compound & symmetry & system & functional & remark & result & observed \\
\hline
FeCoPtNi & Pmmm & -1% biaxial strain in the (001) plane & PBE & - & longest distance from Co to its first shell of neighbours 2.621 Å; strain normal to the (001) plane 0.973 % & - \\
laurite (ruthenium disulfide) & - & - & rev-vdW-DF2 & - & volume 15 Å³ per atom & volume = 14.72 Å³/atom (diffraction) \\
β-germanium nitride & - & initial space group P63/m & PBEsol & - & volume 13 Å³ per atom & - \\
Zn₂AsI & #160 & - & LDA & - & formation energy -0.3 eV per atom & - \\
ZnSc₂GeO₆ & #187 & - & PBEsol & - & electron effective mass 0.41 electron masses & - \\
ordered Cd₀.₅Zn₀.₅O & #160 & under biaxial strain of +2% in the (0001) plane & PBE & - & lattice constant a 3.496 Å; lattice constant c 16.94 Å; density 5.827 g/cm³; mean distance to the nearest neighbour 2.060 Å; shortest distance from Cd to its first shell of neighbours 2.200 Å; longest distance from Cd to its first shell of neighbours 2.237 Å & - \\
gallium phosphide (GaP) & #166 & under biaxial strain of -1.6% in the (10-10) plane & GFN1-xTB (tight binding) & - & volume 23 Å³ per atom & unstrained GaP (F-43m): volume = 20.24 Å³/atom (diffraction) \\
rock-salt AgF & Fm-3m & -2.4% uniaxial strain along [001] & LDA & - & mean Fermi velocity 2.381 10⁵ m/s; energy relative to the unstrained cell 1.047 meV/atom; uniaxial stress, positive in tension -1.121 GPa & - \\
Ruddlesden-Popper barium orthostannate & #139 & under biaxial strain of -3.6% in the (001) plane & vdW-DF-C09 & without LO-TO splitting & highest zone-center phonon 764 cm⁻¹ & - \\
AuAgCd2 & Fm-3m & on the lattice of AuAgZn2 & PBEsol & without LO-TO splitting & highest zone-center phonon 205 cm⁻¹ & - \\
cadmium metastannate (CdSnO₃) & #155 & - & PBEsol & - & lattice constant a 5.567 Å; lattice constant c 14.39 Å; density 7.199 g/cm³; mean distance to the nearest neighbour 2.110 Å & CdSnO3 (perovskite type, Pnma): density = 7.615 g/cm³ (X-ray cell volume) \\
B2NP & Cm & - & PBEsol & - & shortest distance from B to its first shell of neighbours 1.542 Å; longest distance from B to its first shell of neighbours 1.936 Å & - \\
Zr₂N₂S & #71 & - & SevenNet-l3i5 (machine-learned potential) & - & formation energy -1.6 eV per atom & - \\
GeSiS4 & I-4 & +3% uniaxial strain along [001] & GW (G0W0 from PBE) & - & calculated smallest direct gap 3.951 eV & - \\
SnZnSe₂ & - & two-dimensional (2D) nanosheet & PBE & doubtful & hole mass (harmonic mean over directions) 0.234 m_e & - \\
rock-salt barium sulfide & #225 & - & PBE & without LO-TO splitting & highest zone-center phonon 137 cm⁻¹ & highest zone-centre phonon = 150 cm⁻¹ (infrared reflection TO mode) \\